Calculations on MgNiCr4O8 [F-43m] (biaxially strained by +3.6% in the (111) plane) with rSCAN yield a magnetization M of 1.0 μB/atom.

With GGA-PBE, we obtain for MgCeLuGe2 [Cmmm] a magnetization M of 0.1 μB/atom.

With LDA (VWN), we obtain for SmRuSi [P4/nmm] a magnetization M of 2.0 μB/atom. Measurements on SmRuSi (P4/nmm) find a saturation moment per atom of 0.05 μB (magnetization).

With r2SCAN meta-GGA, we obtain for Cd3MnTe4 [Pmm2] (biaxially strained by +1.5% in the (001) plane) a magnetization M of 0.0 μB/atom.